According to CHGNet 0.3.0 (machine-learned potential), rhombohedral Ag2TaNbO6 in R3, no. 146 ((11-20) plane strained biaxially by +0.8%) has a cell volume per atom of 12.8 Å³/atom.
According to r²SCAN, Ba2AlTaO6 in Fm-3m has a cell volume per atom of 12.7 Å³/atom.
According to LDA, trigonal ZrSi3O8 in P3m1, no. 156 has a cell volume per atom of 19.5 Å³/atom.
At the MEAM (force field) level, wurtzite AlN in P63mc (+3.6% biaxial strain in the (0001) plane) shows a cell volume per atom of 10.7 Å³/atom. Experiment gives unstrained AlN (P63mc) a volume of 10.43 Å³/atom (diffraction).